Crystal & Space group & Functional & Remark & Result & lab value \\
\hline
rhombohedral Zn$_2$RhBa & R-3m & r2SCAN & - & colour CIELAB (L*) 79; colour CIELAB (a*) 3; colour CIELAB (b*) -3; colour CIELAB (C*) 4 & - \\
hexagonal CuMgBa & P-62m & r2SCAN & - & unscreened plasma energy of free electrons 3.05 eV; least unscreened plasma energy over polarisations 2.76 eV; lowest plasmon 9.26 eV; plasmonic quality −ε1/ε2 at 633 nm 0.81; sunlight absorbed by an opaque piece 36 %; daylight through a 10 nm film 42 % & - \\
monoclinic Be$_2$KH$_5$ & C2 & r²SCAN shifted to the HSE06 gap & - & refractive index at 589 nm (nearly perpendicular to the ab plane) 1.64; refractive index at 589 nm (along b) 1.66; refractive index at 589 nm (at 6° from a) 1.68 & - \\
orthorhombic Ag$_4$Ca$_3$Ge$_4$ & Immm & r2SCAN & - & interband ε2 (0.5 eV) 47; interband ε2 (0.75 eV) 35; interband ε2 (1 eV) 22; interband ε2 (1.25 eV) 15; interband ε2 (1.5 eV) 9.8; interband ε2 (2 eV) 7.5 & - \\
monoclinic RhSbP & P2$_1$/c & r2SCAN & - & electrons per atom (filled shells, Rh 4d) 8.3; band centre from the valence band top (filled shells, Rh 4d) -3.35 eV; electrons per atom (filled shells, Sb 5s) 1.6; band centre from the valence band top (filled shells, Sb 5s) -9.34 eV; electrons per atom (filled shells, Sb 5p) 3.1; band centre from the valence band top (filled shells, Sb 5p) -3.35 eV & - \\
C13H14N6O6 & P-1 & r²SCAN+rVV10 & - & electron mass (at 5° from [1−10]) 13 m_e; electron mass (at 10° from [110]) 17 m_e & - \\
FeSm2N3 & Immm & r2SCAN & - & electron density of states mass 1.2 m_e; effective density of conduction states at 300 K 3.2e+19 per cm³; distance to the next conduction band of its spin 0.03 eV; hole mass 0.77 m_e; hole density of states mass 1.2 m_e; effective density of valence states at 300 K 3.3e+19 per cm³ & - \\
Ba2HoReO6 & Fm-3m & r2SCAN & - & bulk modulus 158 GPa & - \\
orthorhombic platinum dibismuthide & Pnnm & r²SCAN+rVV10 & - & states at the Fermi level per eV per atom of its element (Pt 5d) 0.28; states at the Fermi level per eV per atom of its element (Bi 6s) 0.056; states at the Fermi level per eV per atom of its element (Bi 6p) 0.40 & - \\
orthorhombic InBa$_{11}$Sb$_9$ & Iba2 & r²SCAN + spin-orbit coupling & - & valence spin splitting 0.00 meV; valence spin splitting coefficient α 0.14 eV Å; conduction spin splitting 14 meV; conduction spin splitting coefficient α 0.09 eV Å & - \\
hexagonal Ga$_3$PdMg$_2$ & P6$_3$/mmc & r2SCAN & - & quadrupole coupling size (Pd) 35.6 MHz; highest NQR line (Pd) 10.7 MHz; field gradient Vzz (Ga) -3.71 ×10²¹ V/m²; field gradient's asymmetry (Ga) 0.37; quadrupole coupling size (Ga) 15.3 MHz; highest NQR line (Ga) 7.84 MHz & - \\
Yb2Co17 & P63/mmc & r2SCAN & - & states at the Fermi level per eV per atom of its element (Yb 5d) 0.37; states at the Fermi level per eV per atom of its element (Yb 4f) 1.64; states at the Fermi level per eV per atom of its element (Co 3d) 0.78 & - \\
monoclinic Fe$_2$HgCl$_6$ & P2$_1$/c & r²SCAN+U+rVV10 & - & volume 26.8 Å³/atom & - \\
tetragonal ScY$_2$CSb & P4/mmm & r2SCAN & - & interband ε2 (3 eV) 8.5; interband ε2 (5 eV) 9.2 & - \\
monoclinic C$_4$H$_{14}$I$_6$N$_2$Pb & P2$_1$/c & HSE06 & - & calculated band gap 2.82 eV & - \\
rhombohedral ThTm$_3$Rb$_3$Te$_8$ & R-3m & HSE06 & 4f levels left out & calculated least direct gap 1.91 eV; calculated band gap with spin-orbit coupling 1.62 eV; calculated least direct gap with spin-orbit coupling 1.62 eV & - \\
monoclinic gadolinium orthosilicate & C2/c & HSE06 & - & calculated least direct gap 6.30 eV & Gd2SiO5 (P21/c): band gap = 5.95 eV \\
C12H11BrN2O2S & P-1 & r²SCAN + spin-orbit coupling & - & valence spin splitting 0.00 meV; valence spin splitting coefficient α 0.00 eV Å; conduction spin splitting 0.00 meV; conduction spin splitting coefficient α 0.00 eV Å & - \\
orthorhombic Zr$_3$Hf & Pmm2 & r2SCAN & - & permittivity at 633 nm (ε1) -3.3; permittivity at 633 nm (ε2) 30 & - \\
Sc2Zr2Rh3 & R-3m & r2SCAN & - & interband ε2 (3 eV) 11; interband ε2 (5 eV) 12 & - \\
monoclinic NaSbP$_2$O$_8$ & C2/m & HSE06 & - & calculated least direct gap 4.76 eV; calculated band gap with spin-orbit coupling 4.55 eV; calculated least direct gap with spin-orbit coupling 4.77 eV & - \\
trigonal AgYS$_2$ & P3m1 & r2SCAN & - & electron density of states mass 2.7 m_e; effective density of conduction states at 300 K 1.1e+20 per cm³; distance to the next conduction band 1.55 eV; hole mass 1.1 m_e; hole density of states mass 4.4 m_e; effective density of valence states at 300 K 2.3e+20 per cm³ & - \\
tetragonal InPt$_2$MgSr & I-4m2 & r2SCAN & - & states at Fermi level with spin-orbit coupling 0.40 per eV per atom & - \\
trigonal Al$_2$Cu$_3$NiZr$_2$ & P3m1 & r2SCAN & - & states at the Fermi level 0.35 per eV per atom & - \\